Ga3BP4 [Amm2, #38] by HISS -> calculated Eg^dir 1.975 eV
ordered Hf0.5Ti0.5SnS2Se2 [P1, #1] by r2SCAN+D3(BJ) -> crystallographic density Dx 5.281 g/cm^3, nearest-neighbor distance averaged over all atoms 2.533 Å, length of lattice vector a 7.051 Å, lattice constant b 7.140 Å, c 7.305 Å, average distance d_avg from Ti to the 6 nearest atoms 2.535 Å
Hf4ZnO2S [P-6m2] by PBEsol -> cell volume per atom 14.5 Å³ per atom
La2GaSi2 [Immm, #71] by LDA -> calculated VBM–CBM gap 0.00 eV
Ag3Si [Cmmm, #65] by PBEsol -> cell volume per atom 16.2 Å³ per atom
zincblende beryllium selenide [F-43m, #216], +3% biaxial strain in the (001) plane by PBEsol -> calculated Eg^dir 3.834 eV; vs observed: unstrained BeSe (zincblende, F-43m): smallest direct gap = 5.5 eV (direct gap at zone centre)
SnVGe2 [Pmc2_1, #26] by HISS -> calculated VBM–CBM gap 0.00 eV
LaAgOSe [P4/nmm, #129] by r2SCAN+D3(BJ)-ATM -> direction-averaged hole mass mh (harmonic mean) 0.529 m0
ordered Ta0.5Nb0.5Co3 [Fm-3m, #225], +2% biaxial strain in the (110) plane by HSE06 -> density of states within about 0.2 eV of the Fermi energy 0.375 states/eV per atom, strain energy 15.75 meV/atom, average in-plane stress (σxx + σyy)/2 (tensile > 0) 10.59 GPa
KY2FeO6 [R-3] by CHGNet 0.3.0+D3(BJ) (machine-learned potential) (remark: without LO-TO splitting) -> maximum zone-center phonon frequency (no LO-TO splitting) 659 cm⁻¹
Al5NP4 [R3m, #160] by PBEsol (remark: doubtful) -> low-frequency dielectric constant 13.6
Al4BP5 [R3m] by LAK -> average electron effective mass 0.23 m0
ordered Cd0.25Hg0.25Zn0.5S [R3m, #160] by MACE-MPA-0 (machine-learned potential) (remark: without LO-TO splitting) -> maximum zone-center phonon frequency (no LO-TO splitting) 307 cm⁻¹
Ta5Mo [Cmmm, #65] by WC -> density of states within about 0.2 eV of the Fermi energy 1.128 states/eV per atom
In4As3Bi [Amm2] by PBEsol -> formation energy per atom -0.10 eV per atom
Ta2Cu3IrAl2 [P4mm, #99], on the lattice of Ta2Ru3IrAl2 by HSE06 -> calculated VBM–CBM gap 0.00 eV
K2HfTeO6 [Fm-3m, #225], +2.4% uniaxial strain along [001], other dimensions held by LDA -> calculated VBM–CBM gap 2.14 eV
BaSi6N8O [Imm2, #44], at 9 GPa by PBEsol -> lowest optical phonon frequency at Γ (imaginary shown as negative) 63.53 cm⁻¹, average electronic part of the relative permittivity 4.306, mean long-wavelength refractive index 2.075
SnGe2Se6 [C2/m], on the lattice of SnPt2Se6 by rVV10 -> density of states within about 0.2 eV of the Fermi energy 0.470 states/eV per atom
zincblende aluminum arsenide [F-43m, #216], +4.5% shear strain between [001] and [110] by GFN1-xTB (tight binding) -> strain energy 5.190 meV/atom, shearing stress (τ) 1.708 GPa
Sc3Co2Ga [P4/mmm], -2.4% uniaxial strain along [001] by PBEsol -> net magnetization 0.12 μB per atom
Li2SnMg2Te4 [C2/m, #12] by PBEsol -> calculated VBM–CBM gap 0.70 eV
ordered LiSe0.75S0.25 [P3m1, #156] by DD-r2SCANH -> calculated VBM–CBM gap 1.66 eV
V2CGe MAX phase, +3.38% shear strain between [1-100] and [11-20] by r2SCAN -> intrinsic resistivity at 300 K 27.5 μΩ-cm; vs observed: unstrained V2CGe (P63/mmc): resistivity = 21 μΩ cm (295 K)
Nb3WO8 [Pm-3m, #221], +2.4% uniaxial strain along [111] by SevenNet-l3i5 (machine-learned potential) (remark: without LO-TO splitting) -> maximum zone-center phonon frequency (no LO-TO splitting) 563 cm⁻¹
GaBP2 [R3m, #160], +3% uniaxial strain along [1-100] by HSE06+D3(BJ) -> calculated VBM–CBM gap 1.04 eV
AgCuIn2 [Amm2, #38] by PET-OMat-S (machine-learned potential) -> bulk modulus 61 GPa
Na2LiTaS4 [P-42m], +2% uniaxial strain along [100], other dimensions held by PET-OMat-S+D3(BJ) (machine-learned potential) (remark: without LO-TO splitting) -> maximum zone-center phonon frequency (no LO-TO splitting) 466 cm⁻¹
RbCu2VS4 [Ama2, #40] by HISS -> calculated Eg^dir 2.658 eV; vs observed: band gap = 1.45 eV (optical measurement)
CaTa2O6 [P-31m] by PBEsol -> Debye temperature (elastic) 387.0 K
ZnIn2SnO6 [R3], -1.2% uniaxial strain along [0001] by PBEsol -> calculated VBM–CBM gap 1.17 eV
LiHg2BSe4 [I-4, #82], +3% biaxial strain in the (001) plane by r2SCAN+D3(BJ)-ATM (remark: doubtful) -> average electronic part of the relative permittivity 8.956, mean long-wavelength refractive index 2.993